Mn2FeGa7N10 in P-4m2 / r²SCAN (remark: the magnetic order is undecided) / net spin moment: 0.1 μ_B/atom
Ba₂O₂₄Re₃Sr₆Ti₅ in P4/mmm, #123 / r²SCAN+U / mass per unit volume: 6.66 g/cm^3 / energy relative to competing phases: 22 meV atom⁻¹ / density of states at the Fermi level: 0.03 per eV per atom
Ag3CuF6 in P21/c / HSE / calculated band-gap energy: 1.6 eV
BiGaO₅Si in C2/c, #15, no spin / r²SCAN / enthalpy of formation: -2.2 eV/atom
CuF₄Sr in Pnma, #62 / r²SCAN / mass per unit volume: 4.77 g/cm^3 / E_coh: 4.56 eV/atom
Al₅Mn in P6̄2m, #189 / r²SCAN / shear elastic modulus: 57 GPa / Young's modulus (Y): 138 GPa
Pd₂V in Immm, #71, double counting: fixed, bands: pbesol, kelvin: 600 / PBEsol+DMFT at 600 K with a fixed double counting / magnetic-ion PDOS normalized to the total DOS at the poorer DMFT gap edge (0 when the gap is absent or determined by a wide band): 0.00 %
H₆K₂MnV in Fm3̄m, #225 / r²SCAN+rVV10 / enthalpy of formation: -0.2 eV/atom
AlPSi in P3m1, #156 / HSE / calculated band-gap energy: 1.6 eV
AlBiO₃ in Cm, #8, wavelength: 532 / HSE06 with independent particles / optical absorption coefficient at 532 nm (HSE06 bands): 0 per μm / ε∞ (HSE06-IPA): 4.83 / Vd (HSE06 bands): 23.3
Ba₅P₃Zr₂ in Pc, #7 / r²SCAN (remark: the magnetic order is undecided) / maximum local moment m_max: 0.08 Bohr magnetons / magnetization: 0.03 T / magnitude of the spin polarization at the Fermi level: 11 %
La₂NiS₆Zn in P1, #1 / r²SCAN+rVV10 (remark: the magnetic order is undecided) / maximum local moment m_max: 1.22 Bohr magnetons / magnetization: 0.00 T / magnitude of the spin polarization at the Fermi level: 24 %
As₄Ba₂SbV₅ in I4/m, #87 / r²SCAN / cell volume per atom: 24 A^3/atom
Cr₂Ge₂TiZr (0001) in P6̄2m, #189 / r²SCAN / surface energy γ: 2.0 J m-2
CoHf₂Mn in Fm3̄m, #225 / r²SCAN / B0: 163 GPa
silver indium sulfide (AgInS₂) in Cm, #8 / r²SCAN / cell volume per atom: 22 A^3/atom [experiment: AgInS2 (R-3m): volume 19.76 Å³/atom (diffraction)]